Computed values

Calculations on rhombohedral VMo2N3 in #155 with TPSS yield a density of states within about 0.2 eV of the Fermi level of 0.546 states/eV per atom.

With PBEsol, we obtain for monoclinic CSi7 in #8 a volume of 17.2 Å³ per atom.

With r2SCAN, we obtain for Mo3ReS8 in P-6m2 (+3% biaxial strain in the (0001) plane) a magnetic moment of 0.06 μB per atom.

Experimentally, unstrained ZnS (F-43m) has a volume of 19.84 Å³/atom (diffraction). Calculations on zinc-blende ZnS in #216 (+1.6% biaxial strain in the (001) plane) with PBE yield a volume of 20.6 Å³ per atom.

With r2SCAN, we obtain for rhombohedral Tl6TeO6 in #148 a calculated smallest direct gap of 1.904 eV.

Calculations on tetragonal PdPbBi in #107 (+1.5% biaxial strain in the (001) plane) with optB88-vdW yield a volume of 27.3 Å³ per atom.

Calculations on ramsdellite manganese(IV) oxide in #62 (-3% biaxial strain in the (001) plane) with PBE yield a magnetic moment of 0.00 μB per atom.

With PBE, we obtain for rhombohedral KO3Cl in #160 an electron effective mass of 1.43 electron masses.

Calculations on MgSn2O5 in Cmcm (+2% uniaxial strain along [010], other dimensions held) with PBEsol (remark: doubtful) yield a hole mass (harmonic mean over directions) of 1.428 m_e.

Calculations on trigonal Al6PAs5 in #156 with PBE (remark: doubtful) yield an electron effective mass of 0.43 electron masses.

With LDA, we obtain for tetragonal GeSnSTe in #123 (at 1 GPa) a volume of 24.2 Å³ per atom.

Calculations on monoclinic GeSi2O6 in #5 (-1% biaxial strain in the (001) plane) with PBEsol yield an energy relative to the unstrained cell of 0.918 meV/atom and a mean in-plane stress, positive in tension of -0.767 GPa.

With SevenNet-l3i5 (machine-learned potential), we obtain for Au3AgCu4Sn4 in Amm2 a lowest optical phonon at the zone centre (negative if imaginary) of 24.39 cm⁻¹.

Calculations on SnSi2 in Cm (on the lattice of GeSi2) with PET-MAD-S 1.6 (machine-learned potential) yield a shear modulus (Hill average) of 32.85 GPa and a Young's modulus (Hill average) of 90.98 GPa.

Calculations on tetragonal Ga2Al2B3As7 in #119 with PBEsol yield an elastic constant C13 of 60.99 GPa, an elastic constant C33 of 170.4 GPa, an elastic constant C44 of 67.41 GPa, a Poisson's ratio (Hill average) of 0.239, a Vickers hardness (empirical estimate) of 8.762 GPa and a longitudinal speed of sound in a polycrystal of 5.943 km/s.

Experiment gives MgTiO3 (geikielite, rhombohedral, R-3) a formation enthalpy of -1573 kJ/mol (298 K). With PBE, we obtain for tetragonal MgTiO3 (magnesium titanium trioxide) in #99 a formation energy of -2.76 eV per atom.

With rev-vdW-DF2, we obtain for Mo2SeTe3 in P-6m2 a volume of 24.1 Å³ per atom.

Calculations on hexagonal WMoS2Se2 in #187 with r2SCAN (remark: doubtful: it includes the strain energy of another functional's geometry) yield a formation energy of -0.77 eV per atom.

Calculations on monoclinic HfPd2NiSi4 in #6 with PET-OMat-S (machine-learned potential) yield a formation energy of -0.41 eV per atom.

In experiments on unstrained GaP (zincblende, F-43m), the smallest direct gap is 2.78 eV (300 K). With B3LYP, we obtain for GaP in F-43m (on the lattice of InP) a calculated smallest direct gap of 0.693 eV.

Calculations on rhombohedral TiMoCN in #160 with optB88-vdW yield a density of states within about 0.2 eV of the Fermi level of 0.400 states/eV per atom and a mean Fermi velocity of 5.092 10⁵ m/s.

With PET-OMAD-S (machine-learned potential), we obtain for cubic Cu3Cd3P4 in #215 a lowest optical phonon at the zone centre (negative if imaginary) of 22.03 cm⁻¹.

Calculations on rhombohedral RuNiSi4 in #166 (at 3 GPa) with PBEsol yield a change in volume of -1.744 %.

With PBE, we obtain for rhombohedral Sc2InGaO6 in #146 (-1.5% biaxial strain in the (0001) plane) an electron effective mass of 0.51 electron masses.

In experiments on GaSb (F-43m), the density is 5.614 g/cm³ (zincblende) and a = 6.09 Å (single crystal, 300 K). Calculations on zinc-blende GaSb in F-43m with PBEsol yield a density of 5.571 g/cm³, a mean distance to the nearest neighbour of 2.647 Å, a lattice constant a of 6.112 Å and a mean distance from the Ga site to its 4 nearest neighbours of 2.647 Å.

Calculations on half-Heusler ScPtSb in #216 with GW (G₀W₀@PBE) yield a calculated smallest direct gap of 0.725 eV.

With PBE, we obtain for monoclinic MoMnB8 in #10 a mean distance from the Mo site to its 12 nearest neighbours of 2.263 Å.

Calculations on BaGdSi4 in Immm (+2% biaxial strain in the (010) plane, other dimensions held) with PBEsol yield a magnetic moment of 1.14 μB per atom.

Calculations on tetragonal LaYPt4Ga4 in #99 (+2% biaxial strain in the (001) plane) with r2SCAN yield a volume of 19.0 Å³ per atom.

With optB86b-vdW, we obtain for a two-dimensional structure of Mo2SSe3 (-0.8% biaxial strain in its plane) (remark: doubtful) an electron affinity of 4.24 eV.

Calculations on monoclinic IrCo3Si4 in #6 with PET-OMat-S (machine-learned potential) yield a formation energy of -0.55 eV per atom.

With WC, we obtain for monoclinic NbW3Ge2Si6 in #8 a density of states within about 0.4 eV of the Fermi level of 0.246 states/eV per atom.